{"formula": "AlH3", "sg": "R-3c", "xc": "DFT-PBEsol", "volume per atom [A^3/atom]": 8, "observed": "AlH3 (Pnnm): volume 9.52 Å³/atom (293 K, diffraction)"}
{"formula": "GaSrSiH", "sg": "#156", "xc": "DFT-PBEsol", "volume per atom [A^3/atom]": 18, "observed": "volume 19.00 Å³/atom (diffraction)"}
{"formula": "L12 scandium trialuminide", "case": "under biaxial strain of -1.5% in the (110) plane", "xc": "DFT-r2SCAN", "density of states within about 0.2 eV of the Fermi energy [states/eV per atom]": 0.295, "Fermi velocity averaged over the Fermi surface [10⁵ m/s]": 7.912, "Drude ħω_p (rms average over x, y and z) [eV]": 5.974, "orientationally averaged ρλ figure of merit [10⁻¹⁶ Ω m²]": 12.95, "elastic strain energy [meV atom⁻¹]": 5.454, "average in-plane normal stress (+ tensile, − compressive) [GPa]": -3.575}
{"formula": "Ga2Al2P3As", "sg": "P3m1", "xc": "PET-OMat-S (machine-learned potential)", "volume per atom [A^3/atom]": 22}
{"formula": "InB3N4", "sg": "#215", "xc": "PET-OMAD-S (machine-learned potential)", "volume per atom [A^3/atom]": 8}
{"formula": "ZnSe (zinc monoselenide)", "case": "under biaxial strain of +1.6% in the (001) plane", "xc": "DFT-PBE", "volume per atom [A^3/atom]": 24, "observed": "unstrained ZnSe (F-43m): volume 22.76 Å³/atom (diffraction)"}
{"formula": "Ag3Pt", "sg": "#47", "xc": "DFT (LDA)", "volume per atom [A^3/atom]": 16}
{"formula": "B2NAs", "sg": "#115", "case": "under biaxial strain of +1% in the (001) plane", "xc": "DFT-r2SCAN", "relative change in the (001) interplanar spacing [%]": -0.469}
{"formula": "ordered AgIn0.5Ga0.5", "sg": "#123", "xc": "DFT-r2SCAN", "remark": "doubtful", "Fermi velocity averaged over the Fermi surface [10⁵ m/s]": 11.80}
{"formula": "B2 CuPd", "xc": "DFT-r2SCAN", "remark": "without LO-TO splitting", "highest Γ-point phonon frequency [1/cm]": 213}
{"formula": "ordered Ga0.5Al0.5As", "sg": "#156", "case": "at 2 gigapascals", "xc": "WC", "calculated minimum vertical band gap [eV]": 0.760}
{"formula": "HfSnO4", "sg": "#65", "case": "at the lattice parameters of SnGeO4", "xc": "DFT-PBE", "calculated minimum vertical band gap [eV]": 3.358}
{"formula": "TiNbN2", "sg": "#187", "xc": "DFT-r2SCAN", "volume per atom [A^3/atom]": 10}
{"formula": "AgCd", "sg": "Pm-3m", "case": "at 6 GPa", "xc": "PET-OMAD-S (machine-learned potential)", "volume per atom [A^3/atom]": 17, "observed": "AgCd (Pm-3m) at ambient pressure: volume 18.46 Å³/atom (diffraction)"}
{"formula": "AlBNP", "sg": "P3m1", "case": "at 4 GPa", "xc": "GW (G0W0@PBE)", "calculated minimum vertical band gap [eV]": 2.433}
{"formula": "rock-salt SrSe", "sg": "Fm-3m", "xc": "DFT (LDA)", "hole effective mass m_h* harmonically averaged over directions [m₀]": 0.387, "Voigt–Reuss–Hill shear modulus [GPa]": 31.55, "aggregate Young's modulus Y (VRH) [GPa]": 78.28, "elastic stiffness coefficient c11 [GPa]": 120.3, "elastic stiffness coefficient c12 [GPa]": 15.23}